Computed values

We ran r2SCAN+SOC on chromium(III) nitride (CrN) [#139] and found that its density of states within about 0.4 eV of the Fermi level is 0.142 states/eV per atom, its largest spin moment on one atom is 2.649 μB and its largest orbital moment on one atom, in size is 0.023 μB. Experimentally, CrN (orthorhombic antiferromagnetic, Pnma) has an ordered moment of 2.36 μB (for Cr, neutron diffraction).

When NiPdAu2In [P3m1] is calculated with HSE06 hybrid DFT, the density of states within about 0.4 eV of the Fermi level is 0.387 states/eV per atom.

When SnPbGe3Si [#8] (Cm atomic arrangement with 71% mixed pairs) is calculated with r2SCAN meta-GGA, the density of states within about 0.4 eV of the Fermi level is 0.061 states/eV per atom.

When Al2BN2As [#156] is calculated with r2SCAN-L, the density of states within about 0.4 eV of the Fermi level is 0.100 states/eV per atom.